Calculated properties

HSE06 gives L21 NbRu$_2$Al (+0.5% uniaxial strain along [111]) (remark: doubtful) a calculated E$_g$^dir of 0.555 eV.

HISS gives InAu$_2$AsS$_4$ [P1, #1] (at 2 GPa) a calculated E$_g$^dir of 1.815 eV.

PBEsol gives ScGa2Al2N5 [R3m] (+1% biaxial strain in the (0001) plane, other dimensions held) a calculated E$_g$^dir of 2.452 eV.

OFR2 gives CuAu-ordered CuAlS$_2$ a calculated E$_g$^dir of 1.610 eV. As measured, CuAlS2 (I-42d) has a band gap of 3.4 eV.

SCAN0 predicts that LuSeF [P4/nmm, #129] (on the lattice of LaSeF) has a calculated E$_g$^dir of 3.471 eV.

r²SCAN+D3(BJ) gives BiSeBr [P21/m] (on the lattice of BiTeBr) a calculated E$_g$^dir of 1.950 eV. Measurements on BiSeBr (Pnma) find a smallest direct gap of 1.54 eV (film, room-temperature photoluminescence peak).

GFN1-xTB (tight binding) gives 8H-SiC (at 2.5 GPa) a calculated E$_g$^dir of 2.844 eV. Experiment gives SiC (cubic, F-43m) at ambient pressure a smallest direct gap of 6.0 eV (300 K).

HSE06 gives Ti$_2$Ge$_3$C$_5$ [R3m, #160] (on the lattice of Ti2Si3C5) a calculated E$_g$^dir of 2.329 eV.

evGW0@PBEsol gives gamma-Ge$_3$N$_4$ (-1% uniaxial strain along [001]) a calculated E$_g$^dir of 3.239 eV.

HSE06 gives Sr2PbO4-type Cd$_2$SnO$_4$ (-2.4% biaxial strain in the (100) plane) a calculated E$_g$^dir of 2.196 eV, a strain energy E$_s$ of 11.75 meV per atom and a mean in-plane stress σ$_∥$ (positive = tensile) of -6.374 GPa.

HISS predicts that GaBr$_2$I [P6$_3$/mmc, #194] (-1.5% biaxial strain in the (11-20) plane) has a calculated E$_g$^dir of 2.362 eV.

HSE06 predicts that Ge6Se5Te [C2/m] has a calculated E$_g$^dir of 0.282 eV.